DFT results

Q: What does HSE06@PBE give for the (010) surface plane of Ga₃InP₂As₂ [Cm, no. 8] (10.0-Å-thick slab)?
A: The theoretical Eg is 1.49 eV.

Task: estimate the PBEsol result for the (112̄0) surface plane of anti-NiAs-type niobium(III) nitride (10.4-Å-thick slab) (remark: doubtful: it includes the strain energy of another functional's geometry).
Answer: surface energy 2.90 J m⁻²

Task: estimate the r2SCAN result for Sn₈NiCu [C222, no. 21].
Answer: volume per atom 23.3 Å³ per atom

In the lab, MgZnO2 (alloy, P63mc) shows a band gap of 4.5 eV (film).
Task: estimate the r²SCAN+D3(BJ)-ATM result for a neutral O vacancy (site 5 of 8) in MgZnO2 [Cm] (32-atom cell).
Answer: theoretical widest gap in the density of states around EF 1.962 eV and theoretical energy gap between occupied and unoccupied states 1.962 eV

As measured, undoped Bi2Te2Se (kawazulite, rhombohedral tetradymite-type, R-3m) has a band gap of 0.3 eV (single crystal, 295 K, infrared reflectance with Kramers-Kronig analysis).
Task: estimate the HSE06 result for a neutral Te vacancy in Bi2Te2Se [R-3m] (35-atom cell).
Answer: theoretical widest gap in the density of states around EF 0.744 eV and theoretical energy gap between occupied and unoccupied states 0.744 eV

Task: estimate the PBEsol result for the (112̄0) surface plane of Si₃Ge₂Sn [P3m1, no. 156] (H-capped slab of thickness 4.0 Å).
Answer: E_vac − E_VBM 4.99 eV

Q: What does PBEsol give for the (100) surface plane of NiFe₂ [C2/m, no. 12] (18.4-Å-thick slab)?
A: The workfunction is 5.03 eV.

Task: estimate the PBEsol result for a neutral N vacancy (next to 6 Li and 1 Mo) in Li12WMoN8 [P-4m2] (44-atom cell).
Answer: M_tot per cell 0.999 Bohr magnetons and maximum atom-resolved spin moment 0.345 Bohr magnetons

Q: What does PBEsol give for In₂PAs [Cm, no. 8]?
A: The theoretical Eg is 0.00 eV.

Task: estimate the PBEsol result for AlGaNP [P3m1, no. 156] (remark: doubtful).
Answer: arithmetic mean of the Voigt and Reuss shear moduli 50.10 GPa, isotropic Young's modulus in the Voigt–Reuss–Hill (VRH) scheme 131.7 GPa, c11 178.5 GPa, c12 99.35 GPa, c13 72.19 GPa and c33 222.4 GPa

Q: What does r²SCAN+D3(BJ)-ATM give for Sn₂Hf₂Se₃S₅ [Cm, no. 8] (remark: doubtful: it includes the strain energy of another functional's geometry)?
A: The heat of formation is -1.15 eV per atom.

Q: What does r²SCAN+D3(BJ) give for a 2D sheet of red mercury diiodide (layer count 5)?
A: The E_vac − E_VBM is 6.26 eV.

Q: What does r2SCAN give for a 2D sheet of Al₂TeS (remark: doubtful)?
A: The conduction band minimum below the vacuum level is 3.71 eV.

Measurements on GaSb (P63mc) find a band gap of 0.84 eV (nanostructure, monochromated valence EELS onset).
Q: What does PBEsol+D3 give for the (112̄0) surface plane of wurtzite gallium(III) antimonide (8.6-Å-thick slab)?
A: The theoretical direct gap Eg,dir is 1.370 eV.

Task: estimate the PBEsol result for the (001) surface plane of monoclinic hafnium dioxide [P2₁/c, no. 14] (5.2-Å-thick slab).
Answer: surface energy 1.45 J m⁻²

Experimentally, Si0.5Ge0.5 (alloy, amorphous) has an optical gap of 1.43 eV (film, hydrogenated a-Si,Ge:H, about 50 at.% Ge, magnetron sputtered, Tauc plot).
Q: What does PW91+SOC give for zinc-blende SiGe [F4̄3m, no. 216]?
A: The theoretical Eg is 0.51 eV.